DFT results

r2SCAN predicts that cubic ScZrOs₂ (#225) has a bulk resistivity at room temperature of 5.0 uOhm cm.
PBEsol predicts that C14 Nb₂Co₃Si has a bulk resistivity at room temperature of 106.0 uOhm cm.
PBEsol gives monoclinic Th₂NiIr (#11) a bulk resistivity at room temperature of 16.7 uOhm cm.
r2SCAN predicts that Rh4ZnSi2 (P4/mmm) has a bulk resistivity at room temperature of 4.8 uOhm cm.
PBEsol gives tetragonal Zr₄CuGe (#97) a bulk resistivity at room temperature of 78.0 uOhm cm.
r2SCAN gives MgHfB4 (P6/mmm) a bulk resistivity at room temperature of 7.3 uOhm cm.
r2SCAN gives hexagonal Ti₂AlB₂ (#187) a bulk resistivity at room temperature of 13.9 uOhm cm.
PBEsol predicts that rhombohedral ordered Ta₀.₅Nb₀.₅C (#166) has a bulk resistivity at room temperature of 17.3 uOhm cm.
r2SCAN gives monoclinic Nb₂Se (#12) a bulk resistivity at room temperature of 110.1 uOhm cm.
r2SCAN predicts that NdAg8Zn4 (I4/mmm) has a bulk resistivity at room temperature of 15.3 uOhm cm.
r2SCAN predicts that Sc2MgZn3 (P-3m1) has a bulk resistivity at room temperature of 32.5 uOhm cm.
r2SCAN predicts that tetragonal LiPd₆Al (#123) has a bulk resistivity at room temperature of 16.3 uOhm cm.
r2SCAN gives monoclinic Hf₆C₅ (#12) a bulk resistivity at room temperature of 17.2 uOhm cm.
r2SCAN gives trigonal Pd₂In₃ (#164) a bulk resistivity at room temperature of 8.8 uOhm cm.
r2SCAN gives orthorhombic Ta₆AlC₄ (#63) a bulk resistivity at room temperature of 75.5 uOhm cm.
PBEsol gives tetragonal Ti₄N₅ (#87) a bulk resistivity at room temperature of 42.7 uOhm cm.
r2SCAN predicts that zirconium carbosulfide MAX phase has a bulk resistivity at room temperature of 16.1 uOhm cm. Measurements on it find a resistivity of 176 μΩ cm (211 MAX phase, hexagonal, ceramic, 99.2% dense, 293.15 K, four-probe).
PBEsol predicts that tetragonal Sc₁₀Tl₄O₃ (#139) has a bulk resistivity at room temperature of 64.1 uOhm cm.
PBEsol predicts that Ti3O (P-31c) has a bulk resistivity at room temperature of 125.7 uOhm cm.
r2SCAN gives tetragonal LaIrAs (#109) a bulk resistivity at room temperature of 111.0 uOhm cm.
PBEsol gives rhombohedral Li₅MgIn₂ (#166) a bulk resistivity at room temperature of 11.0 uOhm cm.
PBEsol predicts that tetragonal CaCu₄P₂ (#136) has a bulk resistivity at room temperature of 17.2 uOhm cm.
r2SCAN predicts that hexagonal Ti₂Pd₃Pt₃ (#194) has a bulk resistivity at room temperature of 37.7 uOhm cm.
PBEsol predicts that rhombohedral LiBa₂Rh (#160) has a bulk resistivity at room temperature of 63.9 uOhm cm.
r2SCAN gives monoclinic Sr₂CaGe₂N₂ (#11) a bulk resistivity at room temperature of 31.8 uOhm cm.
r2SCAN predicts that TmZnGe (P63/mmc) has a bulk resistivity at room temperature of 26.5 uOhm cm.
PBEsol predicts that rhombohedral Sc₅Ti₃N₈ (#166) has a bulk resistivity at room temperature of 13.2 uOhm cm.
r2SCAN predicts that Ni3PtGa4 (R3) has a bulk resistivity at room temperature of 23.5 uOhm cm.
r2SCAN gives tetragonal SmRuGe (#129) a bulk resistivity at room temperature of 57.9 uOhm cm.
r2SCAN gives Ni2Ge (Pnma) a bulk resistivity at room temperature of 22.4 uOhm cm.
r2SCAN gives rhombohedral Sc₂RuZn₃ (#166) a bulk resistivity at room temperature of 24.7 uOhm cm.
PBEsol predicts that YZr3N4 (Pm-3m) has a bulk resistivity at room temperature of 13.3 uOhm cm.